1. Ag2CdSnSe3Te in No. 8: HSE heat of formation -0.41 eV per atom
2. Ni2In-type BaF2, at 4 GPa: r²SCAN mean atomic volume 15.8 Å^3/atom [expt.: BaF2 (Fm-3m) at ambient pressure: volume 19.86 Å³/atom (diffraction)]
3. BaMo2O4 in No. 74: GGA-PBEsol largest atomic spin magnetic moment 1.744 μ_B
4. NiAu2 in No. 12: GGA-PBEsol aggregate compressional wave velocity VP 3.759 km s⁻¹, aggregate shear-wave velocity VS 1.550 km s⁻¹, θD^el 212.7 K
5. CsCrAs2S7 in No. 5, in the CsCrP2S7 lattice: HISS largest atomic spin magnetic moment 2.950 μ_B
6. Fe3Al in No. 225: LDA net spin moment 0.79 μB/atom [expt.: saturation moment per atom 1.3 μB]
7. Zr5GaSn2 in No. 140: GGA-PBEsol mean atomic volume 20.9 Å^3/atom
8. TaAlCo4Mo2 in No. 115: PET-OMat-S (machine-learned potential) bulk modulus 185 GPa